Crystal; Symmetry; System; Method; Result; measured
Ti2Al5(1 0 0); C2/m; d_slab = 17.0 Å; DFT-r2SCAN; density of states within about 0.2 eV of the Fermi level 0.664 states/eV per atom; -
anticotunnite lithium oxide(0 1 0); -; d_slab = 9.3 Å; DFT-HSE06; calculated band gap 3.77 eV; bulk Li2O (Fm-3m): band gap 8.0 eV